DFT results

C54-titanium disilicide, -0.8% (100) biaxial strain / r2SCAN / volume: 13.8 Å³/atom [experimental value: unstrained TiSi2 (Fddd): volume = 14.14 Å³/atom (diffraction)]
orthorhombic ISeY in No. 59 / SCAN+rVV10 / volume: 35.4 Å³/atom
orthorhombic AlN6Sc5 in No. 47 / PET-OMAD-S (machine-learned potential) / volume: 10.7 Å³/atom
tetragonal Mn2PdZr3 in No. 123 / r2SCAN / volume: 16.9 Å³/atom
RbKLi2Se2 in P4mm / TM (remark: doubtful: the cell isn't fully relaxed) / volume: 24.8 Å³/atom
orthorhombic GeSiTa in No. 43 / r2SCAN / volume: 15.4 Å³/atom
orthorhombic zinc metagermanate (ZnGeO3) in No. 38 / revTPSS / volume: 14.7 Å³/atom
monoclinic Au5Pt in No. 12, at 4 GPa / HSE06 / volume: 16.7 Å³/atom
rhombohedral Ba2GeMg3 in No. 166 / r2SCAN / volume: 30.1 Å³/atom
orthorhombic AlNiTa in No. 74 / r²SCAN+rVV10 / volume: 13.7 Å³/atom
tetragonal magnesium boron nitride (Mg3BN3) in No. 123 / r2SCAN / volume: 10.6 Å³/atom [experimental value: Mg3BN3 (P63/mmc): volume = 12.46 Å³/atom (diffraction)]
Zn2GaAl2 in I4/mmm / HSE06 / volume: 18.2 Å³/atom